Benchmark for CdAu2F8 (P4/mcc)

### Volume
| source | value | notes |
|---|---|---|
| experiment | 15.55 Å³/atom | diffraction |
| r²SCAN | 15.53 Å³/atom | calculated |